With rev-vdW-DF2, we obtain for WSeTe (P3m1) (on the lattice of PtSeTe) a density of states within about 0.2 eV of the Fermi level of 0.869 states/eV per atom.

Calculations on C₈H₂₂N₂O₂₀ (P-1) (under an applied pressure of 1.5 GPa) with rVV10 (remark: doubtful: the cell's symmetry or starting geometry may have kept it from a lower structure) yield a longest distance from C to its first shell of neighbours of 1.294 Å and a change in volume of -8.698 %.

With MACE-MPA-0 (machine-learned potential), we obtain for Y4Al5Zn (Amm2) (+0.5% uniaxial strain along [100]) a volume of 22.1 Å³/atom.

With GGA-PBEsol, we obtain for CaZnO₂ (Pmmn) a volume of 11.6 Å³/atom.

With SevenNet-0+D3(BJ) (machine-learned potential), we obtain for ordered Hg₀.₅Zn₀.₅Se₀.₂₅Te₀.₇₅ (P3m1) a lowest optical phonon at the zone centre (negative if imaginary) of 17.66 cm⁻¹.

With TPSSh, we obtain for NaSrSb (P6₃/mmc) (-0.5% axial strain in the [1-100] direction) a calculated smallest direct gap of 0.338 eV, an energy relative to the unstrained cell of 0.053 meV/atom and a uniaxial stress, positive in tension of -0.086 GPa.

Calculations on NaGaTe2 (P-4m2) (+1% biaxial strain in the (001) plane) with HLE17 yield a median energy of the optical transitions of 4.692 eV.

Calculations on Cr₂Te₃ (R-3) with MS-B86bl yield a net magnetic moment of 1.21 μB/atom. Experiment gives Cr2Te3 (P-31c) a net moment of 0.8 μB/atom (from magnetisation measurements).

Calculations on TiMnPtTl (F-43m) with r²SCAN (remark: doubtful) yield a volume of 17.0 Å³/atom.

With r²SCAN, we obtain for CsCd₄Bi₃ (P4/mmm) (-1.2% axial strain in the [110] direction) a density of states within about 0.2 eV of the Fermi level of 0.101 states/eV per atom, an energy relative to the unstrained cell of 0.380 meV/atom and a uniaxial stress, positive in tension of -0.267 GPa.

Calculations on ScIr2Ga4 (R-3m) with r²SCAN yield a formation energy of -0.68 eV/atom.

With rigid-ion Morse (force field), we obtain for ordered Ba₀.₂₅Sr₀.₅Ca₀.₂₅Zr₀.₅Ti₀.₅O₃ (R3m) a volume of 13.2 Å³/atom.